DFT results

* monoclinic Cu2MgS3SeSi [Cm]: DFT-HSE06 theoretical electronic band gap 2.68 eV
* trigonal Cl6KMgSb [P312]: DFT-r2SCAN (remark: without LO-TO splitting) highest Γ-point phonon frequency 290 cm^-1
* B2 AlCo: DFT-PBEsol density of states N(E) averaged over approximately E_F ± 0.2 eV 0.476 states/eV per atom, average Fermi velocity 2.915 10⁵ m/s
* orthorhombic InSb [Cmcm], (010)-plane biaxial strain: +1.2%: SevenNet-0 (machine-learned potential) (remark: doubtful) volume per atom 30.6 Å³ per atom [expt.: unstrained InSb (F-43m): volume = 33.98 Å³/atom (diffraction)]
* tetragonal Si4Ta4Ti3Zr [I4mm]: DFT-HSE06 volume per atom 16.8 Å³ per atom
* monoclinic AlBr6Rh [C2]: HSE06+D3 theoretical electronic band gap 3.03 eV
* tetragonal GeLi2MoN4 [I-4], (001)-plane biaxial strain: +2%, cell clamped out of plane: DFT-r2SCAN theoretical electronic band gap 1.89 eV
* AgScMnCl6 [P312]: DFT-PBEsol net magnetization 0.56 μB per atom
* orthorhombic AsCaCdSbSr [Cmc2_1], uniaxially strained by -1% along [100]: M11 theoretical electronic band gap 5.45 eV
* HfTiNbSn [P4mm]: DFT-r2SCAN density of states N(E) averaged over approximately E_F ± 0.2 eV 0.654 states/eV per atom, average Fermi velocity 3.951 10⁵ m/s
* SrAl2S4 [I422], on the lattice of BaAl2S4: DFT-PBEsol (remark: without LO-TO splitting) highest Γ-point phonon frequency 498 cm^-1
* trigonal MgS3SeZn3 [P3m1]: DFT-r2SCAN density ρ 3.888 g cm⁻³, average nearest-neighbour interatomic distance 2.366 Å, a-axis length 3.905 Å, unit cell dimension c 12.79 Å, average Mg-site bond length (4 nearest neighbors) 2.424 Å
* tetragonal Cd2GeSiSr2 [P4mm], lattice fixed to that of Sr2Mg2SiGe: rSCAN density of states N(E) averaged over approximately E_F ± 0.2 eV 0.191 states/eV per atom
* monoclinic Cu4Rh [C2/m]: DFT-PBEsol a-axis length 4.466 Å, b lattice parameter 2.581 Å, unit cell dimension c 10.44 Å, density ρ 9.952 g cm⁻³, average nearest-neighbour interatomic distance 2.519 Å, average bond length from Rh to its 12 closest atoms 2.595 Å
* RbZnAs [P-6m2]: MACE-MPA-0 (machine-learned potential) E_form -0.45 eV per atom
* Y2Au2Al [Cmmm]: DFT-HSE06 E_form -0.78 eV per atom
* trigonal HfO6Pt2 [P-31m]: DFT (LDA) (remark: doubtful) hole effective mass (harmonic mean over directions) 2.193 m_e
* rhombohedral HgSTe4Zn4 [R3m]: DFT-HSE06 theoretical E_g (direct) 0.702 eV
* orthorhombic AlCuPd2 [Fmmm]: AM05 density of states N(E) averaged over approximately E_F ± 0.4 eV 0.251 states/eV per atom
* tetragonal BrIORb4 [I4mm]: r2SCAN+D3(BJ)-ATM conduction-band effective mass 0.38 m_e
* orthorhombic RuV5 [Cmmm]: DFT-HSE06 lowest Γ-point phonon frequency excluding acoustic modes (imaginary reported as negative) 196.7 cm^-1
* orthorhombic CsFrH2Pt [Cmcm]: MS2 volume per atom 26.4 Å³ per atom
* chalcopyrite InLiS2 [I-42d]: HISS theoretical E_g (direct) 3.759 eV [expt.: InLiS2 (Pna21): band gap = 3.6 eV]
* tetragonal HfNbOSc2 [P4/mmm]: DFT-PBEsol E_form -1.14 eV per atom